Calculated properties

* Cu3NiO5 in C2/c: r2SCAN+U theoretical band gap 0.0 eV
* NaCuCoSe2 in P3m1: DFT-HSE06 theoretical band gap 1.0 eV
* BaMo2O6 in P4/m: DFT-r2SCAN theoretical band gap 0.0 eV
* K4FeTe3 in Pnma: DFT-r2SCAN theoretical band gap 1.7 eV
* ordered Cs1.75Li1.25As7 in Fd-3m: DFT-HSE06 theoretical band gap 1.9 eV
* BePtSe3 in P3m1: r2SCAN+rVV10 theoretical band gap 0.0 eV
* InAlBi2 in P-4m2: r2SCAN+rVV10 theoretical band gap 0.0 eV
* ScHf3N4 in Pm-3m: DFT-r2SCAN theoretical band gap 0.0 eV
* Gd2UO6 in Immm: DFT-r2SCAN theoretical band gap 1.8 eV
* BiIr2O7 in C2/c: r2SCAN+rVV10 theoretical band gap 0.0 eV
* CsCuFe2Se4 in Ccc2: DFT-HSE06 theoretical band gap 2.0 eV
* LiTi2S3Cl3 in P-31m: DFT-HSE06 theoretical band gap 0.9 eV
* MgGe(OH)6 in R-3: HSE06+D3 theoretical band gap 6.9 eV
* YScMnNiIr in P4/nmm: DFT-r2SCAN theoretical band gap 0.0 eV
* AgMn2InTe4 in I-42m: DFT-HSE06 theoretical band gap 2.1 eV
* CaZr3P4 in R-3m: DFT-HSE06 theoretical band gap 0.0 eV
* beryllium aluminum oxide in Pnma: DFT-HSE06 theoretical band gap 8.3 eV; vs measured: band gap = 9.0 eV (single crystal, 300 K, estimate from VUV reflection and luminescence excitation spectra)
* apatite-type SVAP: GW (G0W0@r2SCAN) theoretical band gap 6.9 eV
* Cu2Cd2O5 in R-3m: DFT-r2SCAN theoretical band gap 0.0 eV
* Ba4Gd3Y5O15 in Pm: DFT-HSE06 theoretical band gap 0.8 eV
* Ag4Se in P-3m1: r2SCAN+rVV10 theoretical band gap 0.0 eV
* CuPtMo2S6 in Pnma: r2SCAN+rVV10 theoretical band gap 0.1 eV
* BaIn2 in Imma: DFT-r2SCAN theoretical band gap 0.0 eV
* CsCe(BO3)(CO3) in Cc: DFT-HSE06 theoretical band gap 3.1 eV
* Cu2Co3O4 in I-42m: r2SCAN+U theoretical band gap 1.3 eV
* CuMg4V2O10 in P1: DFT-HSE06 theoretical band gap 2.9 eV
* Rh3SbTe5 in P212121: r2SCAN+rVV10 theoretical band gap 0.0 eV
* Cs4MnFe3O8 in P21212: DFT-HSE06 theoretical band gap 2.8 eV
* Cs2KOsO6 in Pmn21: DFT-HSE06 theoretical band gap 2.8 eV
* lithium iron nitride in Cmce: DFT-HSE06 theoretical band gap 3.1 eV
* ZnGaSe2 in P4/nmm: r2SCAN+rVV10 theoretical band gap 0.0 eV
* Cs3HSe2O8 in C2/m: DFT-HSE06 theoretical band gap 6.1 eV